DFT results

Mg3Y4Bi in R-3m
functional: DFT (r2SCAN)
volume: 28 Å³ per atom

BST50 in Fm-3m
functional: SevenNet-l3i5 (machine-learned potential)
volume: 13 Å³ per atom

Ta7NbC4 in Pm
functional: DFT (PBEsol)
volume: 14 Å³ per atom

Ti3Cu in P4/mmm
functional: DFT (PBEsol)
volume: 15 Å³ per atom
experiment: volume 15.53 Å³/atom (diffraction)

Mg3Y3PdAgAl in P-6
functional: BEEF-vdW
volume: 23 Å³ per atom

Ni4Cu in C2/m
functional: DFT (r2SCAN)
volume: 11 Å³ per atom

Cs2LiAgBr3Cl in P4mm
functional: DFT (r2SCAN)
volume: 34 Å³ per atom

Ti2V10CrMo3 in Pmmm
functional: PET-OMat-S (machine-learned potential)
volume: 14 Å³ per atom

lanthanum yttrium oxide in P6/mmm
functional: DFT (PBEsol)
volume: 20 Å³ per atom

AlInV2O8 in C2/m
functional: GAM
volume: 13 Å³ per atom

TaRhNiCu in I-4m2
functional: DFT (r2SCAN)
volume: 13 Å³ per atom

InAu2SbBi2 in Cm
functional: DFT (r2SCAN)
remark: doubtful: it relaxed to a cell whose proportions differ from the given one's by over 8%
volume: 27 Å³ per atom

Ag2In2GaSn3 in C222
functional: DFT (r2SCAN)
volume: 23 Å³ per atom

Ta3Nb3In2 in I4mm
functional: DFT (r2SCAN)
volume: 19 Å³ per atom

Ta5RhPt4 in P4/mmm
functional: DFT (PBEsol)
volume: 16 Å³ per atom

SnReS4 in Cm
functional: rVV10
remark: doubtful: the cells may differ in a second way, such as a distortion that only some of them made, so their differences needn't come from the stated change
volume: 21 Å³ per atom